Calculated properties

orthorhombic perovskite CaRuO3, +1.6% uniaxial strain along [100]; CHGNet 0.3.0 (machine-learned potential); average volume per atom: 11.8 A^3/atom [measured: unstrained CaRuO3 (Pnma): volume 11.29 Å³/atom (diffraction)]
KCuAs (#194); SevenNet-l3i5 (machine-learned potential) (remark: without LO-TO splitting); ω_max(Γ): 194 cm⁻¹
SnSi3 (#156), at 6 GPa; PET-OMat-S (machine-learned potential); average volume per atom: 22.0 A^3/atom
TaNb3Se8 (#10), -0.75% uniaxial strain along [100]; MACE-MPA-0 (machine-learned potential); average volume per atom: 22.2 A^3/atom